Calculated properties

Q: What does HSE06 hybrid DFT give for CaMgGeO₄ in Pnma?
A: The formation energy is -2.54 eV per atom.

Q: What does r2SCAN+U give for Cu₃ZnV₄O₁₄ in P1?
A: The free path beyond which half of the heat is carried at 300 K by the Boltzmann equation in r2SCAN+U is 3.8 nm and the share of the heat-carrying phonons' scattering that is by four-phonon collisions at 300 K by the Boltzmann equation in r2SCAN+U is 32.7 %.

Task: estimate the r2SCAN+rVV10 with independent particles and HSE06's gap, where absorption reaches 1 per μm result for DySb₃S₆ in P2₁/m (remark: 0.48 eV above the gap).
Answer: photon energy at which absorption reaches 1 per μm 2.00 eV

Task: estimate the r2SCAN meta-GGA result for NiMn2Te4 in Fd-3m.
Answer: ratio of the second-greatest to the greatest of the three principal plasma energies 1, share of sunlight that a flat surface absorbs 51 %, transmittance of daylight through a film 10 nm thick 37 %, plasmonic quality −ε1/ε2 at 532 nm 0.00, reflectance at 532 nm 44 % and contrast of the reflectance between polarisations at 532 nm 0 points

Task: estimate the r2SCAN+rVV10 result for Ni₆SbTe₂ in I4mm.
Answer: volume 14.9 Å³ per atom

Task: estimate the HSE06 hybrid DFT result for YBiSe3 in R3m.
Answer: computed band gap 1.57 eV

Task: estimate the DFT (PBEsol) result for hexagonal Laves phase MgIr₂.
Answer: formation energy -0.23 eV per atom

Task: estimate the linear response in r2SCAN result for Zr2RuGa3 in Pm.
Answer: electron-phonon coupling λ 0.91

Task: estimate the r2SCAN meta-GGA result for a (001) slab of β-GaO(OH) (remark: may be polar).
Answer: surface energy 0.94 J/m²

Q: What does r2SCAN meta-GGA give for Mg₂PtGa in P6₃/mmc?
A: The volume is 17.7 Å³ per atom.

Q: What does r2SCAN+rVV10 give for HgZnSn₂As₄ in I-4?
A: The density is 6.30 g/cm³, the energy above competing phases is 14 meV/atom, the cohesive energy is 2.84 eV/atom and the states at Fermi level is 0.002 per eV per atom.

Task: estimate the r2SCAN meta-GGA result for Lu3Cu4Si4 in Immm.
Answer: density 8.51 g/cm³, energy above competing phases -23 meV/atom, cohesive energy 4.95 eV/atom and states at Fermi level 0.20 per eV per atom

Q: What does r2SCAN meta-GGA give for ZnNi₂O₄ in I4₁/amd?
A: The density is 5.96 g/cm³, the energy above competing phases is -31 meV/atom, the cohesive energy is 4.41 eV/atom and the states at Fermi level is 0.10 per eV per atom.

Task: estimate the r2SCAN+rVV10 result for Ti₃Sn in Pm-3m.
Answer: width of the hyperbolic range of photon energy 0.00 eV, chroma C* 5, lightness L* 79, redness a* -2, yellowness b* 5 and least plasma energy over polarisations 3.47 eV

Task: estimate the r2SCAN meta-GGA result for MoCoB2 in Pnma.
Answer: density 8.11 g/cm³, energy above competing phases 52 meV/atom, cohesive energy 6.04 eV/atom and states at Fermi level 0.47 per eV per atom

Task: estimate the r2SCAN meta-GGA result for a (210) slab of cubic Laves phase YRh₂.
Answer: work function 3.71 eV

Task: estimate the HSE06 hybrid DFT result for foordite (SnNb₂O₆).
Answer: computed band gap 2.65 eV
In the lab, it shows a band gap of 2.4 eV.

Task: estimate the Ziman's formula (on r2SCAN's electron-phonon coupling, with PBEsol's spin-orbit correction) result for ZrTa₃C₄ in I4/mmm.
Answer: rise of the phonon-limited resistivity with temperature at 300 K in r2SCAN, with any correction for spin-orbit coupling 0.405 % per K

Q: What does r2SCAN meta-GGA give for YSc₄O in Cmcm?
A: The net magnetic moment is 0.00 μB per atom.

Task: estimate the r2SCAN+rVV10 result for Zr₄TaC₄ in I4/m.
Answer: formation energy -0.89 eV per atom

Task: estimate the r2SCAN meta-GGA result for Ho₃Cu₂Ga₄ in P3m1.
Answer: density 8.61 g/cm³, energy above competing phases 37 meV/atom and states at Fermi level 0.28 per eV per atom

Task: estimate the r2SCAN+U result for CoTi₂O₂(PO₄)₂ in P2₁/c.
Answer: free path beyond which half of the heat is carried at 300 K by the Boltzmann equation in r2SCAN+U 24.6 nm and share of the heat-carrying phonons' scattering that is by four-phonon collisions at 300 K by the Boltzmann equation in r2SCAN+U 8.7 %

Q: What does r2SCAN meta-GGA give for the (001) surface of HfNb2Mo in Immm?
A: The surface energy is 2.37 J/m².

Task: estimate the r2SCAN+rVV10 result for Cu in Fm-3m.
Answer: density 9.34 g/cm³, energy above competing phases 0 meV/atom, cohesive energy 4.13 eV/atom and states at Fermi level 0.28 per eV per atom
Measurements on it find a density of 8.9 g/cm³ (fcc, 298 K) and a cohesive energy of 81.2 kcal/mol (at 0 K).

Q: What does Boltzmann equation in the hybrid HSE06 give for LuMoO₄ in C2/c (remark: without scattering by spins)?
A: The ratio of the best direction's lattice thermal conductivity to the worst's at 300 K by the Boltzmann equation in HSE06 is 1.31, the lattice thermal conductivity in HSE06 at 300 K in the worst direction is 4.42 W/(m K) and the mean lattice thermal conductivity at 300 K by the Boltzmann equation in HSE06 is 5.25 W/(m K).

Task: estimate the r2SCAN meta-GGA result for VW₂B₄ in Immm.
Answer: density 11.79 g/cm³, energy above competing phases 33 meV/atom, cohesive energy 6.99 eV/atom and states at Fermi level 0.30 per eV per atom

Q: What does r2SCAN+U give for a (110) slab of NaTl₂MoF₆ in Fm-3m?
A: The surface energy is 0.37 J/m².

Q: What does r2SCAN meta-GGA give for Fe₂Co₃Al in Cmmm?
A: The net magnetic moment is 1.67 μB per atom.

Q: What does r2SCAN, at 300 K with vibrations give for B20 MnSi in P213?
A: The volume at 300 K with vibrations by r2SCAN is 11.96 Å³ per atom.
When MnSi (P213) is measured, the volume is 11.82 Å³/atom (diffraction).

Task: estimate the r2SCAN meta-GGA result for CeMgAg in P-62m (remark: the magnetic order is undecided).
Answer: net magnetic moment 0.49 μB per atom

Task: estimate the r2SCAN+rVV10 result for Ra₅MoN₅ in C2/m.
Answer: lattice thermal conductivity in its best direction at 300 K by the Boltzmann equation in r2SCAN 1.94 W/(m K)

Task: estimate the r2SCAN meta-GGA result for CuMg₂AlSe₄ in I-42m.
Answer: net magnetic moment 0.00 μB per atom